Calculated properties

According to vdW-DF2, Fe3P in No. 82 has a m_spin(Fe) of 2.30 μ_B. Experiment gives it an ordered moment of 2.12 μB (Fe3P type, for Fe, Fe(I) site, neutron diffraction). At the RPA level, ScAu2 in No. 139 (on the r2SCAN structure) shows a formation energy of -0.83 eV atom⁻¹. As measured, it has a formation enthalpy of -250.2 kJ/mol (high-temperature direct synthesis calorimetry). According to OFR2, Nb2CAs MAX phase in No. 194 has a formation energy of -0.76 eV atom⁻¹. At the mTASK level, wurtzite AlN in P63mc (on the r2SCAN structure) shows a calculated band gap E_g of 6.02 eV. In experiments on AlN (P63mc), the band gap is 6.2 eV (wurtzite, 298 K).